Simulation summary

At the PET-MAD-S 1.6 (machine-learned potential) level, MgCd2Sc6Zn3 (Cmmm) shows an isotropic shear modulus μ (Hill approximation) of 38.52 GPa, a polycrystalline Young's modulus (Hill) of 97.32 GPa, a highest Γ-point phonon frequency of the simulation cell of 263.7 cm^-1, a mixing enthalpy with respect to P4/mmm MgSc2Zn and P4/mmm CdSc2Zn of -5.665 meV/atom, a Poisson's ratio from the Hill-averaged bulk and shear moduli of 0.263 and a longitudinal acoustic velocity (polycrystalline average) of 4.966 km s⁻¹.
According to HSE06, rhombohedral InAl3P2Sb2 (R3m, No. 160) (+0.5% biaxial strain in the (0001) plane) has a calculated direct band gap of 1.153 eV, an E(ε) − E(0) of 0.568 meV/atom and an average in-plane normal stress (+ tensile, − compressive) of 0.695 GPa.
At the PBEsol level, Mo2TiSi3 (Amm2) (+0.75% uniaxial strain along [010]) (remark: without LO-TO splitting) shows a highest-frequency Γ mode without LO–TO splitting of 396 cm^-1.
According to mBEEF, orthorhombic MgPt2Ni (Cmmm, No. 65) (+6.75% shear strain between [010] and [100]) has an average DOS within approximately ±0.2 eV of the Fermi level of 0.549 states/eV per atom, a Fermi-surface average of vF of 4.802 10⁵ m/s, a spin polarization near the Fermi level of -37.37 %, a maximum local spin moment of 0.904 Bohr magnetons, an E(ε) − E(0) of 25.20 meV/atom and a shearing stress of 8.266 GPa.
According to HISS, RuPt3Cu2Al6 (I4mm) has a calculated band gap Eg of 0.0 eV.
According to B1WC, Ca2CN2F2 (P-3m1) has a cell volume per atom of 14 Å3/atom.
According to MACE-MPA-0+D3(BJ) (machine-learned potential), rhombohedral Be3Zn2Se5 (R3m, No. 160) has a cell volume per atom of 19 Å3/atom.
According to PBEsol, rhombohedral KCoS2 (R3m, No. 160) has a bulk modulus K of 75 GPa.
At the r2SCAN level, orthorhombic IrCrO4 (Cmmm, No. 65) shows a cell volume per atom of 10 Å3/atom.
According to r2SCAN+SOC, monoclinic YSc2GaN4 (Pm, No. 6) has an enthalpy of formation of -1.5 eV/atom.
At the HISS+SOC level, tetragonal RbCuC2 (P4/mmm, No. 123) (remark: without LO-TO splitting) shows a highest-frequency Γ mode without LO–TO splitting of 2093 cm^-1. When RbCuC2 (P42/mmc) is measured, the highest zone-centre phonon is 1949 cm⁻¹ (powder, FT-Raman).
At the rMS-RPBEl level, cubic Co7Al (Fm-3m, No. 225) shows a total magnetic moment per atom of 1.4 Bohr magnetons per atom.
At the PBEsol level, rhombohedral Na3TeO3F3 (R3, No. 146) shows a cell volume per atom of 14 Å3/atom.
At the PBEsol level, hexagonal ScHfN (P-6m2, No. 187) shows a cell volume per atom of 15 Å3/atom.
At the PBEsol level, tetragonal Ni5SiAs (P4/mmm, No. 123) (+0.5% uniaxial strain along [001]) shows an average DOS within approximately ±0.2 eV of the Fermi level of 0.546 states/eV per atom, an E(ε) − E(0) of 0.054 meV/atom and a uniaxial stress (tension positive) of 0.411 GPa.
At the HSE06 level, hexagonal MnNbAl (P63/mmc, No. 194) shows a bulk modulus K of 114 GPa.
According to r2SCAN, rhombohedral B4PAsSb2 (R3m, No. 160) (-0.5% uniaxial strain along [11-20]) has a lowest optical phonon frequency at Γ (imaginary shown as negative) of 82.51 cm^-1.
At the MACE-MPA-0+D3(BJ) (machine-learned potential) level, triclinic GaCl2I (P-1, No. 2) (remark: without LO-TO splitting) shows a highest-frequency Γ mode without LO–TO splitting of 389 cm^-1.
At the r2SCAN level, inverse Heusler Mn2FeAl (on the lattice of Mn2FeGa) (remark: doubtful; without LO-TO splitting) shows a highest-frequency Γ mode without LO–TO splitting of 352 cm^-1.
According to optB88-vdW, fluorite-type strontium chloride (Fm-3m, No. 225) has a lowest optical phonon frequency at Γ (imaginary shown as negative) of 148.0 cm^-1.
At the HSE06 level, cubic SrAgRhH6 (F-43m, No. 216) (on the lattice of CaAgRhH6) shows a calculated band gap Eg of 3.5 eV.
According to LAK, W2Nb2SSe7 (P3m1) has an average DOS within approximately ±0.4 eV of the Fermi level of 0.383 states/eV per atom.
At the HSE06 level, tetragonal LuIrSi3 (I4mm, No. 107) shows a calculated band gap Eg of 0.0 eV.
According to HSE06, rhombohedral Na2PbSnCl6 (R3, No. 146) has an enthalpy of formation of -1.4 eV/atom.